Simulation summary

Within HSE06, rocksalt MgSe is found to have a theoretical band gap of 2.67 eV. When MgSe (zinc blende, F-43m) is measured, the band gap is 4.05 eV (300 K).
O7 V2 Y2 (Fd$\bar{3}$m) was studied in PBEsol+DMFT at 600 K, where its relative contribution of one type of magnetic ion to the states at the poorer band edge (DMFT) equals 84 %.
Fe1 Pd6 Ta1 (P4/mmm) was studied in r2SCAN, where its V/N equals 14.8 Å³/atom.
Within r2SCAN+D4, H2S5 (C2/c) is found to have a heat of formation of -0.03 eV per atom.
Within r2SCAN, CeCu4Al2 (I4/mmm) is found to have a bulk modulus B of 105 GPa.
Within PBEsol+DMFT at 600 K, AlTi$_4$N$_3$ MAX phase is found to have a magnetic-ion character at the poorer band edge in DMFT, set to 0 if gapless or if a wide band determines the gap of 0.00 %.
Within r2SCAN, a Co3 Cs4 F10(010) slab (Cmce) is found to have an ionization potential (IP) of 3.38 eV.
Cd3 O5 Si1 (P4/nmm) was studied in r2SCAN, where its electronic contribution to the dielectric constant from r2SCAN equals 4.03.
Within r2SCAN+U, Cr1 Ge2 Li1 O6 (C2/c) (remark: the magnetic order is undecided) is found to have a highest magnetic moment on any atom of 2.39 μ_B, a volume magnetization μ$_{0M}$ of 0.31 T and an energy gain of the FM state over the most stable alternative spin configuration of 0.0 meV per magnetic atom. Experiment gives Cr1 Ge2 Li1 O6 (P21/c) an ordered moment of 2.33 μB (for Cr).
Within r2SCAN, Ca1 O1 S1 Zn1 (P6$_3$mc) is found to have a V/N of 17.3 Å³/atom.
In3O4 (Fd-3m) was studied in r2SCAN, where its bulk modulus B equals 142 GPa.
Within r2SCAN+U, Gd3 Mo1 O7 (P2$_1$2$_1$2$_1$) is found to have a D$_{calc}$ of 7.63 g/cm3 and an energy above the convex hull of competing phases of 3 meV/atom.